First-principles data

formula & space group & system & method & magnetic moment [μ_B/atom] & observed \\
\hline
Fe2Si & P-3m1 & - & PBEsol & 0.67 & - \\
MnS & I-4m2, #119 & - & LDA & 0.00 & - \\
Ir2Ni & P-3m1 & +2% uniaxial strain along [11-20], other dimensions held & HSE06 & 0.33 & - \\
GaNiCoZr & Imm2, #44 & - & HSE06 & 0.50 & - \\
GaInTiY & F-43m, #216 & on the lattice of YScInGa & LDA & 0.18 & - \\
AgPtCoSc & Pmmm, #47 & - & LDA & 0.18 & - \\
PdIrBaO6 & P312, #149 & -0.8% biaxial strain in the (0001) plane & MS1 & 0.33 & - \\
CoIr2Ba & R3m, #160 & - & r2SCAN+rVV10 & 0.63 & - \\
rutile VO2 & P42/mnm & - & LDA+U & 0.33 & - \\
Cu3BaO4 & Cmmm, #65 & +3% biaxial strain in the (010) plane & PBEsol+SOC & 0.06 & - \\
Al2Co3Mn & P4/mmm, #123 & - & PBEsol & 0.69 & - \\
ordered MnFeHf0.5Zr0.5Si2 & C222, #21 & +1.8% shear strain between [010] and [001] & HSE06 & 1.17 & - \\
HfMnO3 & R-3, #148 & on the lattice of MnPtO3 & vdW-DF2 & 0.00 & - \\
Sn4GaZnCo6 & P6/mmm, #191 & - & r2SCAN & 0.60 & - \\
MnRh2 & C2/m & on the lattice of MnPd2 & HSE06 & 1.47 & - \\
Co3Mn & R-3m, #166 & - & HISS & 2.50 & Co0.75Mn0.25 (alloy, Fm-3m): saturation moment per atom 0.5 μB (magnetisation) \\